First-principles data

* AgAu<sub>2</sub>Zr<sub>5</sub>Hf (No. 42), (001) biaxial strain, ε<sub>∥</sub> = +4.5%, ε<sub>⊥</sub> = 0: DFT (r2SCAN) average nearest-neighbor distance 3.002 Å, minimum first-shell distance around Ag 3.037 Å, largest Ag–ligand distance in the first coordination shell 3.311 Å
* InGaAl2O6 (R3), -1% biaxial strain in the (0001) plane: DFT-PBE (remark: doubtful) hole effective mass (harmonic mean over directions) 2.078 m_e
* HfSeTe (P2/m), +2.4% uniaxial strain along [100], other dimensions held: MACE-MPA-0+D3(BJ) (machine-learned potential) strain energy 1.642 meV per atom, σ<sub>uniaxial</sub> (tensile > 0) 0.776 GPa
* SnPtS4 (P3m1), +1.6% biaxial strain in the (0001) plane: DFT (LDA) strain energy 5.768 meV per atom, average in-plane stress (tensile positive) 2.941 GPa
* 1T-PtSe2 (P-3m1): DFT (r2SCAN) D(E) averaged from about 0.2 eV below to about 0.2 eV above E<sub>F</sub> 0.194 states/eV per atom
* Ir2GeSi2 (I4/mmm), +0.75% biaxial strain in the (001) plane: revPBE D(E) averaged from about 0.2 eV below to about 0.2 eV above E<sub>F</sub> 0.398 states/eV per atom
* Cs2NaAlCl6 (Fm-3m): DFT-PBEsol average volume per atom 26.5 A^3/atom
* Nb<sub>2</sub>SrBa<sub>3</sub>O<sub>9</sub> (No. 164), -1% strain applied along the [0001] axis: DFT-PBEsol average volume per atom 15.4 A^3/atom [lab value: unstrained Nb2SrBa3O9 (P63/mmc): volume 16.33 Å³/atom (diffraction)]
* TaNb3S8 (P2/m), +0.75% biaxial strain in the (001) plane: DFT-PBEsol largest Nb–ligand distance in the first coordination shell 2.516 Å, lattice strain Δd/d<sub>0</sub> of the (001) planes -0.751 %
* SnCa<sub>6</sub>Sr (No. 123): DFT-PBEsol (remark: doubtful: the k-mesh, or the interpolation on it, may be too coarse) D(E) averaged from about 0.2 eV below to about 0.2 eV above E<sub>F</sub> 0.858 states/eV per atom
* gallium arsenide: DFT-PBE average volume per atom 23.7 A^3/atom [lab value: volume 22.59 Å³/atom (diffraction)]
* CrTa<sub>3</sub>O<sub>8</sub> (No. 71): DFT (r2SCAN) D(E) averaged from about 0.4 eV below to about 0.4 eV above E<sub>F</sub> 0.346 states/eV per atom, spin polarization near the Fermi level -3.84 %, largest atomic spin magnetic moment 3.053 Bohr magnetons
* willemite-II silicon nitride (No. 220): GFN1-xTB (tight binding) electron effective mass 0.76 m_e [lab value: Si3N4 (amorphous): electron mass 0.5 m_e (film, approximate value)]
* Al2O3 (R-3), +2% uniaxial strain along [0001], other dimensions held: DFT-PBEsol electron effective mass 0.38 m_e
* double perovskite IrCaBa<sub>2</sub>O<sub>6</sub>: DFT-PBEsol (remark: not the ground state; doubtful) D(E) averaged from about 0.2 eV below to about 0.2 eV above E<sub>F</sub> 0.500 states/eV per atom, spin polarization near the Fermi level 20.66 %
* lead sulfate (No. 31): AM05 calculated E<sub>g</sub> (direct) 4.076 eV
* Al<sub>2</sub>In<sub>5</sub>P<sub>4</sub>As<sub>3</sub> (No. 160): GFN1-xTB (tight binding) (remark: without LO-TO splitting) top zone-centre optical mode 363 cm-1
* YAl2Si2 (P-3m1), at 8 GPa: DFT (r2SCAN) lowest optical-branch frequency at the BZ center (negative for an imaginary mode) 169.3 cm-1
* ordered Hf<sub>0.8</sub>Zr<sub>0.2</sub>N (No. 87), under biaxial strain of +0.8% in the (001) plane: DFT (r2SCAN) D(E) averaged from about 0.2 eV below to about 0.2 eV above E<sub>F</sub> 0.304 states/eV per atom, strain energy 2.880 meV per atom, average in-plane stress (tensile positive) 5.170 GPa
* Y<sub>6</sub>AlC<sub>2</sub>Pb (No. 123), under biaxial strain of -3% in the (001) plane: DFT (LDA) unit-cell edge length a 4.659 Å, c 9.715 Å, density 6.235 g/cm3, average nearest-neighbor distance 2.543 Å, minimum first-shell distance around Y 2.331 Å, largest Y–ligand distance in the first coordination shell 2.443 Å
* germanium monosulfide (No. 63): DFT (LDA) E<sub>form</sub> -0.36 eV/atom [lab value: GeS (Pnma): formation enthalpy -17 kcal/mol (298 K)]
* NiCu<sub>3</sub>Na<sub>4</sub>F<sub>12</sub> (No. 229): PBE+U largest atomic spin magnetic moment 1.790 Bohr magnetons
* V<sub>3</sub>Bi<sub>3</sub>N<sub>8</sub> (No. 6): DFT-PBE minimum first-shell distance around Bi 2.215 Å, largest Bi–ligand distance in the first coordination shell 2.307 Å
* In<sub>2</sub>Co<sub>4</sub>BaGe<sub>4</sub> (No. 121): DFT-PBE E<sub>form</sub> -0.26 eV/atom